First-principles data

At the LDA level, InSc3O6 [Cm] (remark: doubtful: it includes the strain energy of another functional's geometry) shows a formation energy per atom of -3.23 eV/atom. According to PBE, Nb3AsP2 [Imm2] (uniaxial strain ∥ [100]: -2%) has an E_strain of 4.459 meV atom⁻¹ and a longitudinal stress in uniaxial tension (+) or compression (−) of -4.159 GPa. At the optB88-vdW level, Bi2TeSe [R-3m] shows an average volume per atom of 32.4 Å³ per atom. At the PBEsol level, TiSi [Cmmm] (remark: without LO-TO splitting) shows a highest optical phonon frequency at Γ of 364 cm-1. In the lab, SrMnBi2 (I4/mmm) shows an ordered moment of 3.75 μB (for Mn, at 10 K, by neutron diffraction, on a single crystal). According to r2SCAN, SrMnBi2 [I-4m2] (+2.25% uniaxial strain along [110]) has a maximum spin magnetic moment on a single atom of 4.101 μB. According to r2SCAN, Hg2Ni2OF6 [Fd-3m] has a net magnetic moment μ of 0.00 μ_B/atom. At the HSE06@PBE level, K2ClBr [P4/mmm] shows a computed E_gap of 5.13 eV. According to rev-vdW-DF2, Bi3SbTe6 [Pm] (uniaxial strain ∥ [100]: -2.4%) has a computed direct band gap of 0.219 eV.